Calculated properties

Calculations on SrRuO3 in I4/mcm with HSE06 hybrid DFT yield an electronic density of states near the Fermi level (within about 0.2 eV) of 0.180 states/eV per atom, a spin polarization near E<sub>F</sub> of -99.98 % and a max. atomic spin moment m<sub>s</sub> of 1.132 Bohr magnetons. In the lab, SrRuO3 (Pnma) shows an ordered moment of 1.4 μB (for Ru, at a low temperature, by neutron diffraction, on a powder).

With HISS, we obtain for V4ZnAlC2 in P-6m2 (+1% uniaxial strain along [1-100]) an average volume per atom of 12 Å³ per atom.

Calculations on SrMgPd<sub>2</sub>Zn in No. 119 with DFT-LDA yield a formation enthalpy of -0.6 eV/atom.

Calculations on Ga4Al3N4As3 in Imm2 with r2SCAN+SOC yield a formation enthalpy of -0.6 eV/atom.

Calculations on orthorhombic barium disilicide in No. 62 (biaxial ε<sub>∥</sub> = +1.2%, (100) plane) with r2SCAN meta-GGA yield a hole effective mass (harmonic mean over directions) of 0.535 m_e, an E<sub>strain</sub> of 1.510 meV per atom and a half-trace of the in-plane stress tensor (compression negative) of 0.726 GPa.

With HSE06 hybrid DFT, we obtain for KAcCl<sub>4</sub> in No. 74 a crystallographic density D<sub>x</sub> of 3.586 g/cm³, a nearest-neighbor distance averaged over all atoms of 2.996 Å, an a-axis lattice constant of 10.23 Å, a b lattice parameter of 14.34 Å and a unit-cell edge length c of 10.30 Å.

Calculations on FePtO<sub>3</sub> in No. 148 with r2SCAN meta-GGA (remark: not the ground state) yield a crystallographic density D<sub>x</sub> of 9.088 g/cm³, a nearest-neighbor distance averaged over all atoms of 2.004 Å, an a-axis lattice constant of 5.226 Å, a unit-cell edge length c of 13.86 Å and an average Fe-site bond length (6 nearest neighbors) of 2.091 Å.

With rVV10, we obtain for C<sub>10</sub>H<sub>8</sub>Br<sub>2</sub>I<sub>2</sub>N<sub>2</sub>Pd in No. 2 a Hill-averaged shear modulus G<sub>H</sub> of 4.10 GPa, an E<sub>VRH</sub> of 10.97 GPa and a Poisson's ratio (Voigt–Reuss–Hill average) of 0.337.

Calculations on Pt<sub>2</sub>NiAg<sub>3</sub> in No. 12 with r2SCAN meta-GGA yield a Debye temperature from elastic wave velocities of 260.9 K.

Calculations on WRuCo<sub>4</sub> in No. 216 with r2SCAN meta-GGA (remark: doubtful) yield an average volume per atom of 12 Å³ per atom.

Calculations on Ti<sub>6</sub>C<sub>5</sub>S in No. 12 with DFT (PBEsol) yield an electronic density of states near the Fermi level (within about 0.4 eV) of 0.299 states/eV per atom.

With revTPSS, we obtain for TiNbPb<sub>2</sub>As<sub>2</sub> in No. 99 a computed energy gap of 0.0 eV.